Simulation summary

WVS3Se (P3m1)
functional: PBE+D3(BJ)
formation energy: -0.90 eV per atom

TaNb (Cmmm)
functional: r2SCAN meta-GGA
formation energy: 0.00 eV per atom

HfTaFe4 (P63mc)
functional: DFT (PBEsol)
density of states within about 0.4 eV of the Fermi level: 1.134 states/eV per atom
spin polarisation near the Fermi level: -10.54 %
largest spin moment on one atom: 1.641 μB

ScNi6AsP3 (P-6m2), uniaxial strain ∥ [0001]: +2.4%, transverse dimensions constant
functional: WC
density of states within about 0.4 eV of the Fermi level: 0.556 states/eV per atom
energy relative to the unstrained cell: 6.047 meV/atom
uniaxial stress, positive in tension: 6.396 GPa

WSe3 (P4/nmm)
functional: GFN1-xTB (tight binding)
volume: 31.4 Å³ per atom

RbKNb2O6 (P4/mmm)
functional: B3LYP
calculated smallest direct gap: 3.193 eV

PbBr2 (Cmce), biaxially strained by +1% in the (001) plane
functional: DFT-LDA
remark: without LO-TO splitting
highest zone-center phonon: 151 cm⁻¹

PbCaO2 (Pmma)
functional: MACE-MPA-0 (machine-learned potential)
lowest optical phonon at the zone centre (negative if imaginary): 64.29 cm⁻¹

t-Te
functional: DFT-LDA
remark: doubtful
shear modulus (Hill average): 26.34 GPa
Young's modulus (Hill average): 65.21 GPa
elastic constant C11: 61.50 GPa
elastic constant C12: 15.05 GPa
elastic constant C13: 37.96 GPa
elastic constant C33: 97.54 GPa
experimental value: shear modulus = 15.5 GPa (trigonal, polycrystal, 293 K), Young's modulus = 41 GPa, C11 = 32.57 GPa (trigonal, single crystal, 298 K), C12 = 8.45 GPa (single crystal), C13 = 24.9 GPa (trigonal, single crystal, 298 K), C33 = 70 GPa (trigonal, single crystal)

LiMgBO3 (C2/c)
functional: PBE0@PBE
calculated band gap: 7.31 eV

elpasolite Cs2LiLaCl6 (Fm-3m), shear strain of +0.75% between the [001] and [110] directions
functional: PET-OMAD-S (machine-learned potential)
energy relative to the unstrained cell: -1.136 meV/atom
shear stress: -0.201 GPa

ScBi4Mn3O12 (C2)
functional: r2SCAN meta-GGA
magnetic moment: 0.60 μB per atom

HfZrN2 (P-3m1), P-3m1 order with 12% unlike pairs
functional: revPBE
volume: 12.1 Å³ per atom

Rb3BiSbCl9 (P3m1)
functional: DFT (PBE)
density: 3.082 g/cm³
mean distance to the nearest neighbour: 2.843 Å
lattice constant a: 7.727 Å
lattice constant c: 9.443 Å
mean distance from the Rb site to its 12 nearest neighbours: 3.869 Å

Fe3PtNi4 (R-3m), +2.25% biaxial strain in the (0001) plane
functional: MACE-MPA-0 (machine-learned potential)
energy relative to the unstrained cell: 12.51 meV/atom
mean in-plane stress, positive in tension: 6.996 GPa

MnRhSb6 (C2/m), fixed MnCoSb6 cell
functional: DFT (PBEsol)
magnetic moment: 0.25 μB per atom

Ba2ZrTiO6 (Amm2)
functional: DFT (PBE)
calculated band gap: 2.83 eV
experimental value: Ba2ZrTiO6 (alloy, Pm-3m): band gap = 3.3 eV (diffuse reflectance)

Ag4CuAl5 (P-6m2), uniaxial [0001] strain of -2.25%
functional: EAM (force field)
remark: doubtful: it relaxed to a cell whose proportions differ from the given one's by over 8%
energy relative to the unstrained cell: 3.128 meV/atom
uniaxial stress, positive in tension: -2.756 GPa

PtPdGeSi (Pm)
functional: r2SCAN meta-GGA
volume: 15.6 Å³ per atom

LiNbO3-type LiTaO3, uniaxial strain ∥ [11-20]: +1%, transverse dimensions constant
functional: DFT-LDA
remark: doubtful
hole mass (harmonic mean over directions): 2.181 m_e

GeSb2Se2Te2, nanosheet
functional: DFT-LDA
calculated band gap: 0.31 eV

RuCoNi2 (R-3m)
functional: PET-OMat-S (machine-learned potential)
volume: 11.8 Å³ per atom

Sc3GaN4 (C2/m), on the lattice of Sc3InN4
functional: DFT (PBEsol)
remark: doubtful
static dielectric constant: 96.8

Sr2RhO4 (I4/mmm)
functional: DFT (PBEsol)
magnetic moment: 0.14 μB per atom

AlBNAs (P-6m2)
functional: PET-MAD-S 1.6+D3(BJ) (machine-learned potential)
remark: doubtful: it relaxed to a cell whose proportions differ from the given one's by over 8%
formation energy: -0.35 eV per atom

Al3PAsSb (Imm2)
functional: HSE06 hybrid DFT
calculated smallest direct gap: 1.882 eV

WMoO6 (P21)
functional: SevenNet-0 (machine-learned potential)
bulk modulus: 51 GPa

corundum-type In2O3, uniaxial [0001] strain of +1.5%
functional: DFT (PBE)
remark: doubtful
hole mass (harmonic mean over directions): 1.615 m_e

VOTe (Pmn21)
functional: r2SCAN+rVV10
magnetic moment: 0.65 μB per atom

monoclinic Cu2SnS3, uniaxial [010] strain of -2.4%
functional: HSE06 hybrid DFT
calculated smallest direct gap: 0.566 eV

ZrPt3Si2Ge2 (Pm)
functional: DFT (PBE)
volume: 17.3 Å³ per atom

SiO2 (P6222), biaxially strained by +1.5% in the (11-20) plane
functional: DFT (PBE)
volume: 14.4 Å³ per atom
experimental value: unstrained SiO2 (P6222): volume = 13.23 Å³/atom (diffraction)